First-principles data

Within HSE06 hybrid DFT, the (112̄0) face of rhombohedral Pb₂SeTe (R3m) (film 8.7 angstroms in thickness) is found to have a calculated band gap of 1.88 eV. Experiment gives bulk PbSe0.5Te0.5 (alloy, Fm-3m) a band gap of 0.3 eV (300 K, optical gap).
Within HSEsol+SOC, the (100) face of monoclinic CaTi₂WO₈ (C2/m) (film 10.5 angstroms in thickness) is found to have a calculated band gap of 3.17 eV.
A (100) film of CaCo₄As₂ (ca. 14 Å thick, in the ordered crystal's own setting) was studied in HSE06 hybrid DFT, where its calculated band gap equals 0.00 eV.
rhombohedral Y₂Pt₆P (R3̄m) was studied in HISS, where its calculated band gap equals 0.00 eV.
The (100) face of tetragonal NbAsO₅ (P4/n) (film 13.2 angstroms in thickness) was studied in MS0, where its calculated band gap equals 3.02 eV.
Within HISS, the (110) surface of NaCdSbS3 (C2/c) (8.5 Å film) is found to have a calculated band gap of 1.39 eV.
A (100) film of CaPd₄In₂ (slab thickness of about 12 Å, indexed in the ordered cell, Ca atoms nearest the surface replaced with Sr) was studied in HSEsol, where its calculated band gap equals 0.00 eV.
Within BEEF-vdW, the (11-20) surface of Zr2NiAsP (P63/mmc) (7.6 Å film) is found to have a calculated band gap of 0.00 eV.
Within HISS, the (010) surface of BaPd2SnSb (P21/m) (7.0 Å film) is found to have a calculated band gap of 0.00 eV.
Within HSE06 hybrid DFT, orthorhombic CaHf₂Ir₂ (Fmmm) is found to have a calculated band gap of 0.00 eV.
orthorhombic ScPd₄Au (Cmmm) was studied in DFT (PBEsol), where its calculated band gap equals 0.00 eV.
Within HSE06 hybrid DFT, the (112̄0) face of trigonal RuNi (P3m1) (film 3.9 angstroms in thickness) is found to have a calculated band gap of 0.00 eV.
Within HSE06 hybrid DFT, the (311) face of L12 MnPt₃ (Pm3̄m) (film 3.5 angstroms in thickness) is found to have a calculated band gap of 0.00 eV.
orthorhombic K₄AgAu₃C₈ (Fmmm) was studied in HSE06 hybrid DFT, where its calculated band gap equals 3.21 eV.
The (101) face of tetragonal ScNiAlN (P4/nmm) (film 9.4 angstroms in thickness) was studied in PBEsol+DMFT, where its calculated band gap equals 0.00 eV.
Within HSE06 hybrid DFT, tetragonal KCdBi (P4/nmm) is found to have a calculated band gap of 0.00 eV.
A (110) film of ErZn (about 7 Å thick) was studied in r2SCAN meta-GGA, where its calculated band gap equals 0.00 eV.
Within HSE06 hybrid DFT, the (001) face of orthorhombic Mg₂LaPd (Cmcm) (film 12.4 angstroms in thickness) is found to have a calculated band gap of 0.00 eV.
The (001) face of orthorhombic Sr₂La₂O₅ (Cmce) (film 13.6 angstroms in thickness) was studied in r2SCAN meta-GGA, where its calculated band gap equals 3.02 eV.
rhombohedral SrHfSb₂ (R3̄m) was studied in HSE06 hybrid DFT, where its calculated band gap equals 0.00 eV.
Within HSE06 hybrid DFT, hexagonal MnFe₃ (P6₃/mmc) is found to have a calculated band gap of 0.00 eV.
trigonal Ti₂SiF₂ (P3̄m1) was studied in HSE06+D3(BJ), where its calculated band gap equals 0.00 eV.
Within MS2, the (100) face of monoclinic AcHO₂ (P2₁) (film 4.2 angstroms in thickness) is found to have a calculated band gap of 3.28 eV.
Within r2SCAN+rVV10, the (001) face of A15 Fe (Pm3̄n) (film 11.6 angstroms in thickness) is found to have a calculated band gap of 0.00 eV. When bulk Fe (phase not stated) is measured, the band gap is 0 eV (a metal, no gap).
CsLiAg2Br4 (I222) was studied in BLYP, where its calculated band gap equals 2.13 eV.
tetragonal LaBi₃ (I4/mmm) was studied in DFT-LDA, where its calculated band gap equals 0.00 eV.
Hf2NiCu3Al2 (P3m1) was studied in r2SCAN+rVV10, where its calculated band gap equals 0.00 eV.
Within sX-LDA, monoclinic FrNa₂Li₂CuP₂ (C2/m) is found to have a calculated band gap of 1.11 eV.
Within HSE06 hybrid DFT, the (100) face of orthorhombic SrAu₂SnS₄ (I222) (film 12.9 angstroms in thickness) is found to have a calculated band gap of 2.42 eV.
hexagonal Ba₂Ag₃In₆ (P6̄2m) was studied in HSE06 hybrid DFT, where its calculated band gap equals 0.00 eV.
Within r2SCAN meta-GGA, Ca2CoTeO6 (P21/c) (remark: doubtful: the cell isn't fully relaxed) is found to have a calculated band gap of 1.30 eV.
Within HSE06 hybrid DFT, the (112̄0) face of trigonal TaWMo₂P₄ (P3m1) (film 8.1 angstroms in thickness) is found to have a calculated band gap of 0.00 eV.